HfZrTi2O8 (space group C222, orthorhombic), -1.6% uniaxial strain along [001] | MACE-MPA-0 (machine-learned potential) | atomic volume 13 Å^3/atom
HfPtSe4 (space group P2/m, monoclinic), +2% biaxial strain in the (100) plane | HSE06 hybrid DFT (remark: doubtful: the k-points may have missed a band edge, or a crossing of bands) | calculated VBM–CBM gap 0.5 eV
WC-type molybdenum mononitride (space group P-6m2, hexagonal) | DFT (PBEsol) | atomic volume 10 Å^3/atom; vs expt.: MoN (P63mc): volume = 10.01 Å³/atom (diffraction)
Ni2GaSb (space group Pmn2_1, orthorhombic), +1.2% biaxial strain in the (001) plane | PET-MAD-S 1.6 (machine-learned potential) | atomic volume 15 Å^3/atom
zinc-blende indium antimonide | PET-OMAD-S (machine-learned potential) | E_form -0.1 eV atom⁻¹; vs expt.: formation enthalpy = -30.5 kJ/mol, or -0.158 eV/atom
HfGeO4 (space group P2/c) | SevenNet-l3i5+D3(BJ) (machine-learned potential) | E_form -2.6 eV atom⁻¹
Ni2SeTe (space group P-3m1), on the lattice of Cr2SeTe | DFT (PBEsol) | net magnetic moment μ 0.1 μB/atom
TaW6 (space group I4/mmm, tetragonal), +0.75% biaxial strain in the (001) plane | DFT (PBE) (remark: doubtful) | DOS within ~0.2 eV of EF 0.356 states/eV per atom
ordered W0.75Mo0.25O3 (space group P4/mmm, tetragonal) | DFT (PBEsol) | frequency of the lowest Γ-point optical mode (negative values denote imaginary frequencies) -391.3 1/cm
PdAuPb4Sb4 (space group C222, orthorhombic) | DFT (PBE) | atomic volume 28 Å^3/atom
perovskite NaSbO3 (space group Pnma), started as Pna21 | BLYP (remark: doubtful: it includes the strain energy of another functional's geometry) | E − E(Pnma) 0.01 meV atom⁻¹
titanium disulfide, sheet | PET-MAD-S 1.6 (machine-learned potential) | frequency of the lowest Γ-point optical mode (negative values denote imaginary frequencies) 131.2 1/cm
Ca4SnPbO8 (space group P2/m), -3% biaxial strain in the (100) plane, other dimensions held | r2SCAN meta-GGA | average nearest-neighbor distance 2.161 angstrom | distance from oxygen to the closest atom in its first coordination shell 2.011 angstrom | distance from O to its farthest first-shell neighbor 2.460 angstrom
fluorite-type strontium fluoride | HSE06 hybrid DFT | calculated VBM–CBM gap 9.1 eV
epsilon-titanium hydride (space group I4/mmm, tetragonal), +1% biaxial strain in the (110) plane | PET-OMat-S (machine-learned potential) (remark: without LO-TO splitting) | maximum zone-center phonon frequency (no LO-TO splitting) 1280 1/cm
wurtzite aluminum antimonide, +1% biaxial strain in the (11-20) plane, other dimensions held | DFT (PBEsol) (remark: doubtful) | average ε∞ 11.88; vs expt.: unstrained AlSb (zincblende, F-43m): electronic permittivity = 10.24 (from refractive index)
HfMoSe2Te2, sheet | DFT (PBEsol) | average nearest-neighbor distance 2.628 angstrom | height difference Δz between the highest and lowest atoms 3.555 angstrom | lattice constant a 3.557 angstrom | lattice constant b 6.108 angstrom | average distance from the Mo site to its 6 nearest neighbors 2.658 angstrom
Sr3CaMn2O6 (space group Cm) | PBE+U | lattice constant a 13.30 angstrom | lattice constant b 3.978 angstrom | unit cell dimension c 7.051 angstrom | β (conventional cell) 105.4 deg
K3NaCuCl6 (space group R-3m, rhombohedral) | DFT (PBEsol) | net magnetic moment μ 0.1 μB/atom
NbSi6C7 (space group R3m), on the lattice of GeSi6C7 | DFT (PBE) | average nearest-neighbor distance 1.889 angstrom | average distance from the Nb site to its 4 nearest neighbors 2.055 angstrom
MoAl (space group Cmmm, orthorhombic), +1.5% uniaxial strain along [100] | r2SCAN meta-GGA | lattice constant a 3.328 angstrom | lattice constant b 4.311 angstrom | unit cell dimension c 4.237 angstrom | density 6.716 g/cm^3 | average nearest-neighbor distance 2.694 angstrom | distance from aluminum to the closest atom in its first coordination shell 2.694 angstrom
Zn2SeS (space group P-4m2) | DFT (PBEsol) | bulk elastic modulus 72 GPa
TiSnS4 (space group P-3m1), +1.6% biaxial strain in the (0001) plane | PBE+D3(BJ) (remark: without LO-TO splitting) | maximum zone-center phonon frequency (no LO-TO splitting) 361 1/cm
ordered TiSi0.5Ge0.5 (space group C2/m, monoclinic) | PET-MAD-S 1.6 (machine-learned potential) | frequency of the lowest Γ-point optical mode (negative values denote imaginary frequencies) 61.48 1/cm
ordered Sn0.5Si0.5O2 (space group F-43m, cubic) | DFT (PBE) | polycrystalline shear modulus in the Voigt-Reuss-Hill approximation 22.23 GPa | Hill-averaged Young's modulus 62.27 GPa | single-crystal elastic constant C11 118.8 GPa | single-crystal elastic constant C12 96.69 GPa | single-crystal elastic constant C44 35.39 GPa
Ga2Al5As7 (space group C2, monoclinic), C2 order with 52% unlike pairs | DFT (PBEsol) | calculated VBM–CBM gap 1.4 eV
SrRuNO2 (space group P4/mmm, tetragonal) | DFT (PBEsol) | DOS within ~0.2 eV of EF 0.669 states/eV per atom | spin polarisation near the Fermi level -10.26 % | max. atomic spin moment ms 0.293 Bohr magnetons
InGaNSb (space group Cm, monoclinic) | DFT (PBEsol) | atomic volume 20 Å^3/atom
Mg2Cu (space group P6_222, hexagonal) | MACE-MPA-0 (machine-learned potential) | E_form -0.1 eV atom⁻¹; vs expt.: Mg2Cu (Fddd): formation enthalpy = -26.4 kJ/mol (powder, solution calorimetry in liquid tin)
WMoS2Se2 (space group P-6m2, hexagonal), +0.5% uniaxial strain along [1-100] | PET-OMat-S+D3(BJ) (machine-learned potential) | strain energy Es 0.272 meV atom⁻¹ | tension-positive uniaxial stress 0.932 GPa
GaB5P3As3 (space group P3m1, trigonal) | PET-OMat-S (machine-learned potential) | polycrystalline shear modulus in the Voigt-Reuss-Hill approximation 87.33 GPa | Hill-averaged Young's modulus 212.0 GPa | single-crystal elastic constant C11 245.7 GPa | single-crystal elastic constant C12 52.64 GPa | single-crystal elastic constant C13 61.76 GPa | single-crystal elastic constant C33 270.1 GPa
Au3Ag4In5 (space group P3m1, trigonal), +0.5% biaxial strain in the (0001) plane | PBE+D3(BJ) | DOS within ~0.4 eV of EF 0.345 states/eV per atom | strain energy Es 0.374 meV atom⁻¹ | average in-plane normal stress (+ tensile, − compressive) 0.430 GPa